DFT results

[SG4] PbPt₅P in P4/mmm, No. 123, (110) biaxial strain, ε = -1.2%: D(E) averaged from about 0.2 eV below to about 0.2 eV above E_F = 0.371 states/eV per atom, strain energy E_s = 5.905 meV atom⁻¹, direction-averaged in-plane stress σ_ip (positive for tension) = -4.917 GPa
[MACE-MPA-0 (machine-learned potential)] Ni₂Pd₉S in P4/mmm, No. 123: heat of formation = 0.1 eV atom⁻¹
[HISS] PdGe2 in Cmce: volume = 17 A^3/atom
[evGW@r2SCAN] ordered GaTe₀.₅Se₀.₅ in P-6m2, No. 187, P-6m2 ordering, 33% unlike pairs: calculated bandgap = 1.5 eV; vs expt.: GaTe0.5Se0.5 (alloy, monoclinic, C2/m): band gap = 1.8 eV (nanostructure, photoluminescence)
[GGA-PBEsol] BeZn₃N₂O in P4/mmm, No. 123 (remark: without LO-TO splitting): highest phonon wavenumber at q = 0 (without LO–TO splitting) = 1237 1/cm
[r²SCAN] zinc-blende GaN in F-43m: Voigt–Reuss–Hill shear modulus = 111.6 GPa, Young's modulus (Voigt–Reuss–Hill average) = 281.5 GPa, elastic constant C11 = 280.0 GPa, elastic constant C12 = 153.9 GPa, elastic constant C44 = 163.7 GPa; vs expt.: C11 = 285 GPa (4.7 K, picosecond acoustics); GaN (F-43m): Young's modulus = 293 GPa (film, Berkovich nanoindentation), C12 = 149 GPa (film, 515 nm, 295 K, surface Brillouin scattering), C44 = 157.7 GPa (film, 515 nm, 295 K, surface Brillouin scattering); GaN (wurtzite, P63mc): shear modulus = 121 GPa (single crystal, indentation)
[HSE06+D3(BJ)] IrAg₂I₆ in R-3, No. 148: volume = 30 A^3/atom
[AM05] Al₅Co₄Ru in P4/mmm, No. 123: D(E) averaged from about 0.2 eV below to about 0.2 eV above E_F = 0.384 states/eV per atom
[r²SCAN] AlTi₂BaO₆ in Cm, No. 8, uniaxial [001] strain of +2%: volume = 11 A^3/atom
[r2SCAN+SOC] Mo₂VHfN₂ in Amm2, No. 38: D(E) averaged from about 0.2 eV below to about 0.2 eV above E_F = 0.652 states/eV per atom
[HSEsol] GeSe in P63mc: calculated minimum direct band gap = 1.629 eV; vs expt.: GeSe (Pnma): smallest direct gap = 1.15 eV (single crystal, room-temperature absorption)
[rVV10] C18H12N4 in P-1 (remark: doubtful): conduction-band effective mass = 1.33 m0
[r2SCAN+D4] C₄Br₂F₆Te in C2/c, No. 15: heat of formation = -0.9 eV atom⁻¹
[HSE] Zn₃Hg₂MgTe₆ in Pmm2, No. 25, P = 2 GPa: calculated bandgap = 1.5 eV
[GGA-PBEsol] K2AuCuSe2 in C2/m, +1.5% biaxial strain in the (010) plane: calculated minimum direct band gap = 1.376 eV
[r²SCAN] NiCo₂Ge in P4/mmm, No. 123 (remark: without LO-TO splitting): highest phonon wavenumber at q = 0 (without LO–TO splitting) = 286 1/cm